Within r²SCAN+rVV10, C11H12N4O7S (space group P1) is found to have a nearest-neighbour H–O distance of 0.97 Å, a nearest-neighbour H–N distance of 1.02 Å, a nearest-neighbour C–H distance of 1.08 Å, a nearest-neighbour O–N distance of 1.22 Å, a nearest-neighbour C–N distance of 1.28 Å and a nearest-neighbour O–S distance of 1.45 Å. Ba2Ir3InSn4 (space group #115) was studied in r2SCAN, where its resistivity–mean free path product along the worst axis equals 40.5 ×10⁻¹⁶ Ω m². V2CoIr2CuAl2 (space group P-4m2) was studied in r2SCAN, where its ratio of absorption cross-section to particle volume for a small sphere suspended in water at wavelengths of 400 to 700 nm equals 8.9 μm²/μm³ and its ratio of absorption cross-section to particle volume for a small sphere suspended in water at wavelengths of 700 to 1350 nm equals 4.3 μm²/μm³. Within r2SCAN, Ta2Co5ZnB2 (space group #127) is found to have a formation energy of -0.34 eV atom⁻¹. TiV2Ru (space group #71) was studied in r2SCAN, where its ε2^inter(3 eV) equals 25 and its ε2^inter(5 eV) equals 12. Within r2SCAN, V3SbO9 (space group Cc) is found to have a theoretical minimum direct band gap with spin-orbit coupling of 2.16 eV. Within r2SCAN, FeNi2CuN (space group #123) is found to have a reflectance at a wavelength of 450 nm of 43 %, a reflectance at a wavelength of 550 nm of 45 %, a reflectance at a wavelength of 633 nm of 50 % and a reflectance at a wavelength of 650 nm of 52 %. Within r2SCAN, Ba3RhN3 (space group #176) is found to have an average partial charge on barium by Bader partitioning of 1.24 e, an average partial charge on rhodium by Bader partitioning of 0.44 e and an average partial charge on nitrogen by Bader partitioning of -1.39 e. Within r²SCAN+rVV10, C8H3Cl2CuNO4 (space group P21/c) is found to have a ratio of bulk to shear moduli (K/G) of 2.12, a compressional wave velocity of 4.34 km s⁻¹, a shear wave velocity of 2.33 km s⁻¹, an average elastic wave velocity vm of 2.60 km s⁻¹, a θD of 331 K and a κL,min of 0.92 W/(m·K). Within r2SCAN, BaPt3Ga4 (space group #123) is found to have a real part of the dielectric constant at a wavelength of 633 nm of -7.6 and an imaginary part of the relative permittivity at 633 nm of 15. Within r2SCAN, La2PdAg2 (space group Amm2) is found to have an electronic density of states at the Fermi level N(EF) of 0.60 per eV per atom. Within r²SCAN+rVV10, C22H34MnN6O12 (space group P-1) is found to have an in-plane effective electron mass m*e,∥ of 5.0 m_e, a me* (DOS) of 6.2 m_e, an effective density of states at the conduction band edge at room temperature of 3.9e+20 cm^-3, a gap to the next-higher conduction band in the same spin channel of 0.53 eV, an E_CBM(opposite spin) − E_CBM of 0.02 eV and a hole effective mass of 31 m_e. V6SiC3 (space group #11) was studied in r2SCAN, where its resistivity–mean free path product along the worst axis equals 26.0 ×10⁻¹⁶ Ω m². Within r2SCAN, SrPd4Sn2 (space group #140) is found to have a reflectance at a wavelength of 450 nm of 34 %, a reflectance at a wavelength of 550 nm of 49 %, a reflectance at a wavelength of 633 nm of 57 % and a reflectance at a wavelength of 650 nm of 58 %. Within r2SCAN, YPd2Ga4 (space group #62) is found to have a per-atom electron population of the occupied Ga(4p) states of 2.1 and a centre of gravity of the occupied Ga 4p states with respect to the Fermi energy of -3.40 eV. Within r2SCAN, B2 TiCo (remark: metallic, and in good metals electrons carry most of the heat) is found to have a ratio of bulk to shear moduli (K/G) of 1.79, a compressional wave velocity of 6.49 km s⁻¹, a shear wave velocity of 3.68 km s⁻¹, an average elastic wave velocity vm of 4.09 km s⁻¹, a θD of 513 K and a κL,min of 1.4 W/(m·K). Measurements on TiCo (Pm-3m) find a Debye temperature of 400 K (from elastic constants, quoted from Siethoff). Within HSE06, AuRhF6 (space group R-3) is found to have a maximum absolute site-projected moment within Au spheres of 0.98 Bohr magnetons, a maximum absolute site-projected moment within Rh spheres of 0.16 Bohr magnetons and a maximum absolute site-projected moment within F spheres of 0.13 Bohr magnetons. Rb3Sn4Br12 (space group #204) was studied in r²SCAN+rVV10, where its ħω_p (intraband, unscreened) equals 2.02 eV, its first (lowest) plasmon energy equals 0.93 eV, its interband absorption onset energy equals 2.27 eV, its optical transparency window width ΔE above the plasmon equals 1.34 eV, its solar absorptivity of the opaque material equals 80 % and its light transmittance τv of a 10 nm layer equals 81 %. Within r2SCAN, Ba3Pd7B2 (space group R-3m) is found to have a ratio of absorption cross-section to particle volume for a small sphere suspended in water at wavelengths of 400 to 700 nm of 15 μm²/μm³ and a ratio of absorption cross-section to particle volume for a small sphere suspended in water at wavelengths of 700 to 1350 nm of 7.5 μm²/μm³. Within r²SCAN+rVV10, C12H12CuN2O6 (space group Cc) is found to have a distance to the convex hull of 203 meV per atom, a crystal binding energy relative to isolated atoms of 4.99 eV atom⁻¹ and a density ρ of 1.78 g/cm³. Within r2SCAN, Ca2AuIn8 (space group #123) is found to have a DOS at EF with SOC of 0.42 per eV per atom. Ba2Cd2As3 (space group #12) was studied in r²SCAN+rVV10, where its rate of change of the band gap with pressure equals 19.8 meV/GPa, its theoretical hydrostatic deformation potential of the gap (dE_g/dlnV) equals -0.95 eV, its theoretical aV (lowest direct gap) equals -1.00 eV and its bulk modulus of elasticity equals 48.0 GPa. Y2RhPd (space group #123) was studied in r2SCAN, where its ε2^inter(3 eV) equals 7.8 and its ε2^inter(5 eV) equals 9.0. Dy2OS2 (space group #14) was studied in r2SCAN, where its electron band mass equals 2.30 m_e. Within r²SCAN+rVV10, TiSeS (space group #160) is found to have an ε2^inter(3 eV) of 6.0 and an ε2^inter(5 eV) of 9.6. Within r2SCAN, Y6Rh5Pd (space group #65) is found to have a ratio of absorption cross-section to particle volume for a small sphere suspended in water at wavelengths of 400 to 700 nm of 24 μm²/μm³ and a ratio of absorption cross-section to particle volume for a small sphere suspended in water at wavelengths of 700 to 1350 nm of 5.9 μm²/μm³. Within r2SCAN, MoO3 (space group #33) is found to have a hole effective mass along the a axis of 2.9 m_e, a hole eff. mass (b direction) of 2.9 m_e and a m*h,∥c of 4.9 m_e. Y2AgGe2 (space group P4/mbm) was studied in r2SCAN, where its mean imaginary part of the interband dielectric function from 800 to 2500 nm equals 21. Within r²SCAN+rVV10, C18H12CoN2S2 (space group #14) is found to have an energy separation to the next valence band of the same spin of 0.00 eV. InCrSe3 (space group #11) was studied in r²SCAN+rVV10, where its distance to the convex hull equals 46 meV per atom, its crystal binding energy relative to isolated atoms equals 3.61 eV atom⁻¹ and its density ρ equals 5.79 g/cm³. MgSc2Se3 (space group #71) was studied in r2SCAN, where its per-atom electron population of the occupied Sc(3d) states equals 2.0, its centre of gravity of the occupied Sc 3d states with respect to the Fermi energy equals -3.13 eV, its per-atom electron population of the occupied Se(4p) states equals 5.0 and its centre of gravity of the occupied Se 4p states with respect to the Fermi energy equals -5.17 eV. K3Os(SO2)(CN)4·H2O (space group #2) was studied in r²SCAN+rVV10, where its mean S Bader volume equals 9.4 Å3.